1. hcp dysprosium: r²SCAN (remark: 4f moments left out; the magnetic order is undecided) largest atomic moment 0.35 μB, magnetisation 0.22 T, size of the spin polarisation at Fermi level 1 %, lead of parallel spins over the best other order 0.9 meV per magnetic atom [measured: ordered moment = 9.5 μB (hexagonal, for Dy, neutron diffraction), saturation magnetisation = 3.67 T (hcp, 0 K)]
2. (10-12) BaAgP surface (No. 194): RPBE adsorption energy of C by RPBE 4.03 eV
3. PaOs3 (No. 221): r2SCAN+rVV10 formation energy -0.12 eV per atom
4. ternary skutterudite Rh2Ge3S3, neutral Rh vacancy defect, Rh-rich: r²SCAN formation energy 3.69 eV
5. Nb2Mo2C3 (No. 12): r²SCAN net magnetic moment 0.00 μB per atom
6. (010) Ag2ZnSiO4 surface (No. 7), sites: 1: RPA, on RPBE's structures adsorption energy of CO in the RPA -0.25 eV
7. ordered Cd0.5Zn0.5Te (No. 122): HSE complexity factor of the holes in HSE06 1.4, hole mass in HSE06, in the lightest direction 0.49 mₑ, hole mass in HSE06, in the heaviest direction 0.49 mₑ, least vertical distance from the holes' band to the next, near its edge, in HSE06 0.02 eV, assured complexity factor of the holes in HSE06 1.4, assured density-of-states mass of the holes in HSE06 0.62 mₑ
8. UNiZn (No. 189): r²SCAN net magnetic moment 0.00 μB per atom
9. Hf3Bi2Sb (Cmcm): r²SCAN density 12.40 g/cm³, energy above competing phases -11 meV/atom, cohesive energy 4.75 eV/atom, states at Fermi level 0.47 per eV per atom
10. (211) cubic barium metatitanate surface: r2SCAN+rVV10 (remark: the crystal distorts in a learned potential) semilocal electron affinity 3.95 eV, semilocal ionisation energy 6.14 eV [measured: BaTiO3 (P4mm): electron affinity = 3.82 eV]
11. (11-21) MgAu2Ga surface (No. 194): r²SCAN surface energy 1.03 J/m²
12. beta-Sr2SiO4 (P21/c): r2SCAN+rVV10 bulk modulus 95 GPa
13. Pd3Bi2S2 (I213): r2SCAN+rVV10 formation energy -0.40 eV per atom
14. PdAl4Si (No. 166): r²SCAN volume 17.5 Å³ per atom
15. Hf4BN3 (No. 221): r2SCAN, for its lowest face surface energy 1.68 J/m², work function 2.89 eV
16. (11-20) W2Ni3Si surface (No. 194): r²SCAN (remark: on (11−20), nearest to Ni, at a higher saddle than the lowest, with the bond at 1.42 Å) transition-state energy for splitting H2S in r2SCAN -0.891 eV
17. monoclinic Bi2Te2O5(TeO3)2: G0W0 with spin-orbit coupling calculated band gap 4.22 eV
18. tetragonal copper cadmium germanium selenide: DD-r2SCANH with spin-orbit coupling calculated band gap 0.55 eV [measured: band gap = 1.2 eV (tetragonal stannite, single crystal, 300 K, optical absorption)]
19. Ta2Te (P4/nmm): vdW-DF3-opt2 density 12.62 g/cm³, energy above competing phases -7 meV/atom, states at Fermi level 0.81 per eV per atom
20. (101) CaMgPt2P2 surface (No. 164): r²SCAN surface energy 0.75 J/m²
21. Fe6CoSi (No. 123): the RPA on formation and cohesion (on r2SCAN's orbitals) cohesive energy by the RPA 4.33 eV per atom
22. GaGeSe (No. 166): r2SCAN+rVV10 shear modulus 24 GPa, Young's modulus 60 GPa
23. ordered ZrIn0.8Al0.2 (No. 123): r2SCAN+rVV10 calculated band gap 0.00 eV
24. (001) YInSe3 surface (No. 62): r2SCAN+rVV10 ionization potential 5.61 eV